First-principles data

According to LAK, orthorhombic LaAl (space group #63) has a lattice constant a of 9.566 Å, a lattice constant b of 7.857 Å and a lattice constant c of 5.895 Å. Measurements on Ba5Nb4O15 (P-3m1) find a volume of 14.28 Å³/atom (298 K, diffraction). At the DFT (LDA) level, Ba5Nb4O15 (space group P-3m1) shows a volume of 14 Å³ per atom. At the PBE0 level, hexagonal Mn₃Sn (space group #194) shows a formation energy of -0.1 eV per atom. Measurements on Cs2SO4 (Pnma) find a volume of 20.00 Å³/atom (diffraction). According to DFT (LDA), orthorhombic Cs₂SO₄ (space group #62) has a volume of 18 Å³ per atom. When AgI (P63mc) is measured, the C33 is 35.4 GPa (wurtzite, 298 K), the C44 is 3.73 GPa (295 K) and the C66 is 3.99 GPa (wurtzite, 298 K). At the r2SCAN+D4 level, beta-AgI (space group P63mc) shows an elastic constant C33 of 41.8 GPa, an elastic constant C44 of 3.8 GPa and an elastic constant C66 of 4.1 GPa. According to B3LYP, EuWO4 (space group I41/a) has a spin moment of Eu of 6.80 μB and a spin moment of W of 0.01 μB. As measured, AlO(OH) (Pmn21) has a volume of 7.05 Å³/atom (diffraction). At the r2SCAN+D3 level, δ-AlO(OH) (space group #31) shows a volume of 7 Å³ per atom. Measurements on FeF2 (P42/mnm) find an ordered moment of 4 μB (for Fe, 23 K). According to rVV10, rutile-type FeF₂ has a spin moment of Fe of 3.29 μB. Measurements on PbWO4 (I41/a) find a volume of 15.04 Å³/atom (290 K, diffraction). According to DFT (LDA), tetragonal PbWO₄ has a volume of 14 Å³ per atom. Experiment gives Be2(BO3)(OH) (Pbca) a volume of 8.26 Å³/atom (diffraction). According to DFT (r2SCAN), Be2(BO3)(OH) (space group Pbca) has a volume of 8 Å³ per atom. At the DFT (r2SCAN) level, tetragonal LaAu₂Ge₂ (space group #139) shows a longitudinal speed of sound of 3.73 km/s, a transverse speed of sound of 1.86 km/s and a Debye temperature of 224 K. At the BLYP level, orthorhombic Na₃VB₆O₁₃ (space group #19) (remark: it relaxed far from the starting structure) shows a formation energy of -2.5 eV per atom. Experiment gives La4FeSb2Se10 (Pbcm) a = 15.596, b = 7.869, c = 13.96 Å (293 K, diffraction, on the paper's own axes). At the r2SCAN0 level, orthorhombic La₄FeSb₂Se₁₀ (space group #57) shows a lattice constant a of 15.666 Å, a lattice constant b of 7.975 Å and a lattice constant c of 13.997 Å. According to vdW-DF2, orthorhombic SmScO₃ (space group #62) has a bulk modulus of 153 GPa. As measured, MoO3 (Pnma) has a formation enthalpy of -712 kJ/mol, or -1.84 eV/atom (298 K). At the optB86b-vdW level, α-MoO₃ shows a formation energy of -2.0 eV per atom. According to revTPSS, antifluorite K₂O has a calculated least direct gap of 2.43 eV. Measurements on BeSe (F-43m) find a band gap of 4.2 eV. At the LAK level, zinc-blende BeSe (space group #216) shows a calculated band gap of 3.6 eV. According to r2SCANh, Co2VGa (space group Fm-3m) has a spin moment of Co of 1.35 μB and a spin moment of V of 0.36 μB. Experimentally, GaBr3 (phase not stated) has a formation enthalpy of -1.002 eV/atom (298 K). At the HSE06+D3 level, GaBr3 (space group P21/c) shows a formation energy of -0.9 eV per atom. Experiment gives KTaO3 (Pm-3m) a highest zone-centre phonon of 838 cm⁻¹ (cubic perovskite, 232 K, infrared reflectance). At the AM05 level, perovskite KTaO₃ (remark: without LO-TO splitting) shows a highest zone-center phonon of 519 cm⁻¹. According to LC-ωPBE, α-BaZn₂As₂ (at the r²SCAN equilibrium geometry) has a calculated least direct gap of 4.69 eV. In the lab, RbCl (Fm-3m) shows a bulk modulus of 16.2 GPa (304 K). According to RPA, B1 RbCl (geometry optimized at the r²SCAN+rVV10 level) has a bulk modulus of 19 GPa. Experiment gives ZrCo2 (Fd-3m) a volume of 13.89 Å³/atom (diffraction). At the rev-vdW-DF2 level, cubic Laves phase ZrCo₂ shows a volume of 13 Å³ per atom. According to r2SCAN0, K2CrO4 (space group Pnma) has an electronic permittivity of 2.57. Experimentally, Cu3Mg(OH)6Cl2 (P-3m1) has a volume of 10.88 Å³/atom (293 K, diffraction). At the r2SCANh level, haydeeite (Cu₃Mg(OH)₆Cl₂) shows a volume of 11 Å³ per atom. At the LAK level, half-Heusler ErPdBi shows an elastic constant C33 of 117 GPa, an elastic constant C44 of 40.5 GPa and an elastic constant C66 of 40.5 GPa. As measured, LaAl2 (Fd-3m) has a formation enthalpy of -150.7 kJ/mol. According to HSE06+D3, cubic Laves phase LaAl2 (space group Fd-3m) has a formation energy of -0.6 eV per atom. At the HSEsol level, bixbyite In₂O₃ shows an elastic constant C33 of 273 GPa, an elastic constant C44 of 70.2 GPa and an elastic constant C66 of 70.2 GPa. In experiments on HfN (Fm-3m), the volume is 11.53 Å³/atom (diffraction). At the DFT (r2SCAN) level, rock-salt HfN shows a volume of 12 Å³ per atom. Experiment gives Mg(OH)2 (P-3m1) a = 3.147, c = 4.769 Å (brucite, 299 K, X-ray diffraction). According to BLYP, brucite (Mg(OH)₂) has a lattice constant a of 3.209 Å and a lattice constant c of 5.099 Å. As measured, TiS2 (P-3m1) has a volume of 18.96 Å³/atom (diffraction). At the r2SCAN+rVV10 level, 1T-TiS₂ shows a volume of 19 Å³ per atom. In the lab, Mn3O4 (I41/amd) shows a bulk modulus of 137.4 GPa. At the PBE0, Reuss's bound, as under hydrostatic pressure level, alpha-Mn₃O₄ shows a bulk modulus of 137 GPa.